DFT results

orthorhombic NbSi₄Ti (Amm2, No. 38) by DFT (PBE) -> formation energy -0.49 eV/atom
Rh2CoNi2Al5 (C2/m) by PET-OMat-S (machine-learned potential) -> formation energy -0.78 eV/atom
Sc2Sb2SeS3Te2, sheet by DFT (PBE) -> formation energy -0.88 eV/atom
monoclinic N₃Nb₂Ta₃Zr (Cm, No. 8) by DFT (PBE) (remark: doubtful: it includes the strain energy of another functional's geometry) -> formation energy -1.00 eV/atom
orthorhombic AuF₅Li₂ (Cmcm, No. 63) by DFT (PBE) -> formation energy -1.97 eV/atom
orthorhombic LaMnSi₂ (Cmcm, No. 63) by BLYP (remark: doubtful: it includes the strain energy of another functional's geometry) -> formation energy -0.43 eV/atom
BrCl₅Mg₃, 2D sheet by r2SCAN+D3(BJ) (remark: doubtful: it includes the strain energy of another functional's geometry) -> formation energy -2.12 eV/atom
Rb4SrMgZn2F12 (I4/mmm) by revPBE+D3(BJ) (remark: doubtful: it includes the strain energy of another functional's geometry) -> formation energy -2.89 eV/atom
hexagonal GeMn₃Pd₃Si₂ (P6̄, No. 174) by DFT (PBE) (remark: doubtful: it includes the strain energy of another functional's geometry) -> formation energy -0.33 eV/atom
orthorhombic Co₂FeIn₂NiZr₄ (Amm2, No. 38) by PET-OMat-S (machine-learned potential) -> formation energy -0.36 eV/atom
tetragonal FeMn (P4/mmm, No. 123) by DFT (LDA) (remark: doubtful: it includes the strain energy of another functional's geometry) -> formation energy -0.07 eV/atom
monoclinic MoNbS₆W (Cm, No. 8), 2D sheet, 1 layer by PBE+D3(BJ) -> formation energy -0.95 eV/atom
orthorhombic KPPb (Imma, No. 74) by WC (remark: doubtful: it includes the strain energy of another functional's geometry) -> formation energy -0.08 eV/atom
C16 NiZr₂ by PET-OMat-S (machine-learned potential) -> formation energy -0.33 eV/atom; vs lab value: formation enthalpy = -93.61 kJ/mol (298 K, direct synthesis calorimetry)
monoclinic O₄VW (Pc, No. 7) by DFT (PBE) -> formation energy -2.02 eV/atom
β-zirconium nitride chloride by DFT (LDA) -> formation energy -2.25 eV/atom